Calculated properties

Within PET-OMAD-S (machine-learned potential), cubic ScPt<sub>2</sub> (Fd-3m) is found to have an aggregate compressional wave velocity V<sub>P</sub> of 4.646 km/s, a speed of sound (shear waves, polycrystal) of 2.501 km/s and a Debye characteristic temperature from elastic data of 323.1 K.
3C-SiC (F-43m) (+2% uniaxial strain along [001]) was studied in PBEsol, where its aggregate compressional wave velocity V<sub>P</sub> equals 12.01 km/s, its speed of sound (shear waves, polycrystal) equals 7.609 km/s and its Debye characteristic temperature from elastic data equals 1140 K. Experiment gives unstrained SiC (3C, F-43m) a Debye temperature of 1200 K (quoted as acoustic-phonon Debye temperature, approximate). Experiment gives unstrained SiC (cubic, F-43m) a longitudinal speed of sound of 11.2 km/s. Experiment gives unstrained SiC (phase not stated) a transverse speed of sound of 7.52 km/s (ceramic, 293 K, sintered).
orthorhombic MoWC (Pmn2<sub>1</sub>) was studied in r²SCAN, where its aggregate compressional wave velocity V<sub>P</sub> equals 6.530 km/s, its speed of sound (shear waves, polycrystal) equals 3.609 km/s and its Debye characteristic temperature from elastic data equals 517.1 K.
cubic WSi<sub>2</sub>Ru (Fm-3m) was studied in PET-OMAD-S (machine-learned potential), where its aggregate compressional wave velocity V<sub>P</sub> equals 5.554 km/s, its speed of sound (shear waves, polycrystal) equals 2.507 km/s and its Debye characteristic temperature from elastic data equals 356.3 K.
Within MACE-MPA-0 (machine-learned potential), rocksalt LaSe (Fm-3m) is found to have an aggregate compressional wave velocity V<sub>P</sub> of 4.164 km/s, a speed of sound (shear waves, polycrystal) of 2.258 km/s and a Debye characteristic temperature from elastic data of 245.9 K. When LaSe (Fm-3m) is measured, the Debye temperature is 231 K (NaCl type, calorimetric, from specific heat at helium temperatures).
cubic RuWMo<sub>2</sub> (Fm-3m) was studied in PET-OMAD-S (machine-learned potential), where its aggregate compressional wave velocity V<sub>P</sub> equals 5.420 km/s, its speed of sound (shear waves, polycrystal) equals 2.475 km/s and its Debye characteristic temperature from elastic data equals 336.4 K.
antifluorite Rb<sub>2</sub>S was studied in PET-OMAD-S (machine-learned potential), where its aggregate compressional wave velocity V<sub>P</sub> equals 3.121 km/s, its speed of sound (shear waves, polycrystal) equals 1.569 km/s and its Debye characteristic temperature from elastic data equals 156.3 K.
cubic Cd<sub>3</sub>PbF<sub>8</sub> (Pm-3m) was studied in PBE, where its aggregate compressional wave velocity V<sub>P</sub> equals 4.187 km/s, its speed of sound (shear waves, polycrystal) equals 1.822 km/s and its Debye characteristic temperature from elastic data equals 249.9 K.
rock-salt AgCl (Fm-3m) was studied in PBE, where its aggregate compressional wave velocity V<sub>P</sub> equals 3.113 km/s, its speed of sound (shear waves, polycrystal) equals 1.143 km/s and its Debye characteristic temperature from elastic data equals 137.9 K. Experiment gives AgCl (Fm-3m) a longitudinal speed of sound of 3.114 km/s (rock salt, 295 K, Hill average of single-crystal elastic constants, ultrasonic pulse), a transverse speed of sound of 1.194 km/s (rock salt, 293 K, Hill average of single-crystal constants, ultrasonic pulse) and a Debye temperature of 180 K (calorimetric, Debye fit near T = 0.3 theta).
orthorhombic ordered Hf<sub>0.5</sub>Ti<sub>0.5</sub>Si<sub>2</sub> (F222) was studied in r²SCAN, where its aggregate compressional wave velocity V<sub>P</sub> equals 6.863 km/s, its speed of sound (shear waves, polycrystal) equals 4.260 km/s and its Debye characteristic temperature from elastic data equals 566.4 K.
Within PET-MAD-S 1.6 (machine-learned potential), cubic Ca<sub>3</sub>SbCl<sub>3</sub> (Pm-3m) is found to have an aggregate compressional wave velocity V<sub>P</sub> of 4.859 km/s, a speed of sound (shear waves, polycrystal) of 2.922 km/s and a Debye characteristic temperature from elastic data of 309.6 K.
rocksalt AgBr (Fm-3m) was studied in PBE, where its aggregate compressional wave velocity V<sub>P</sub> equals 2.897 km/s, its speed of sound (shear waves, polycrystal) equals 1.195 km/s and its Debye characteristic temperature from elastic data equals 138.4 K. When it is measured, the longitudinal speed of sound is 3.06 km/s (low temperature, LA phonon velocity near zone centre) and the Debye temperature is 140 K (calorimetric, Debye fit near T = 0.3 theta).
Within LDA, cubic Mg<sub>4</sub>Rh<sub>3</sub>Au (Im-3m) is found to have an aggregate compressional wave velocity V<sub>P</sub> of 4.999 km/s, a speed of sound (shear waves, polycrystal) of 2.674 km/s and a Debye characteristic temperature from elastic data of 363.1 K.
cubic ScNi<sub>2</sub> (Fd-3m) was studied in PET-OMAD-S (machine-learned potential), where its aggregate compressional wave velocity V<sub>P</sub> equals 5.917 km/s, its speed of sound (shear waves, polycrystal) equals 3.203 km/s and its Debye characteristic temperature from elastic data equals 450.6 K.
Within PBEsol, cubic CsAu (Pm-3m) (+0.5% biaxial strain in the (001) plane) is found to have an aggregate compressional wave velocity V<sub>P</sub> of 1.845 km/s, a speed of sound (shear waves, polycrystal) of 1.035 km/s and a Debye characteristic temperature from elastic data of 104.0 K. When unstrained CsAu (CsCl type, Pm-3m) is measured, the Debye temperature is 72 K (from Moessbauer data, at 1 bar, Au-197 Moessbauer).
Within PBEsol, tetragonal IrPt (P4/mmm) is found to have an aggregate compressional wave velocity V<sub>P</sub> of 4.875 km/s, a speed of sound (shear waves, polycrystal) of 2.530 km/s and a Debye characteristic temperature from elastic data of 345.6 K.
Within PET-OMAD-S (machine-learned potential), cubic Mg<sub>2</sub>Si is found to have an aggregate compressional wave velocity V<sub>P</sub> of 7.261 km/s, a speed of sound (shear waves, polycrystal) of 4.508 km/s and a Debye characteristic temperature from elastic data of 535.7 K. As measured, it has a Debye temperature of 450 K.
Within PET-OMAD-S (machine-learned potential), CaH2 (Fm-3m) is found to have an aggregate compressional wave velocity V<sub>P</sub> of 7.020 km/s, a speed of sound (shear waves, polycrystal) of 4.248 km/s and a Debye characteristic temperature from elastic data of 598.5 K.
cubic LiAg<sub>2</sub>Al (Fm-3m) was studied in PET-OMAD-S (machine-learned potential), where its aggregate compressional wave velocity V<sub>P</sub> equals 4.250 km/s, its speed of sound (shear waves, polycrystal) equals 2.195 km/s and its Debye characteristic temperature from elastic data equals 295.6 K.
antifluorite Be<sub>2</sub>C (+1.6% uniaxial strain along [111]) was studied in PBEsol, where its aggregate compressional wave velocity V<sub>P</sub> equals 14.34 km/s, its speed of sound (shear waves, polycrystal) equals 9.691 km/s and its Debye characteristic temperature from elastic data equals 1666 K.
Within PET-OMAD-S (machine-learned potential), NaCl-type ScS (at 2.5 GPa) is found to have an aggregate compressional wave velocity V<sub>P</sub> of 7.140 km/s, a speed of sound (shear waves, polycrystal) of 3.991 km/s and a Debye characteristic temperature from elastic data of 518.2 K.
Sc3PbSe4 (Pm-3m) was studied in PBEsol, where its aggregate compressional wave velocity V<sub>P</sub> equals 4.512 km/s, its speed of sound (shear waves, polycrystal) equals 2.436 km/s and its Debye characteristic temperature from elastic data equals 288.8 K.
B2 YZn (Pm-3m) was studied in PET-OMAD-S (machine-learned potential), where its aggregate compressional wave velocity V<sub>P</sub> equals 4.122 km/s, its speed of sound (shear waves, polycrystal) equals 2.272 km/s and its Debye characteristic temperature from elastic data equals 269.8 K. Experimentally, YZn (Pm-3m) has a Debye temperature of 307 K (from the elastic constants, on a single crystal).
Within PBEsol, tetragonal CuIr (P4/mmm) is found to have an aggregate compressional wave velocity V<sub>P</sub> of 4.747 km/s, a speed of sound (shear waves, polycrystal) of 2.245 km/s and a Debye characteristic temperature from elastic data of 320.7 K.